Simulation summary

CuMnO2 (space group P-1), under biaxial strain of +2.4% in the (100) plane, other dimensions fixed; vdW-DF-cx; hole effective mass mh* harmonically averaged over directions: 2.139 mₑ; maximum site-projected spin moment: 3.536 μB; strain energy Es: 12.87 meV/atom; mean biaxial stress (tension positive): 7.326 GPa [expt.: unstrained CuMnO2 (triclinic low-temperature crednerite (C-1 setting), P-1): ordered moment = 3.03 μB (for Mn, 4 K, neutron powder diffraction)]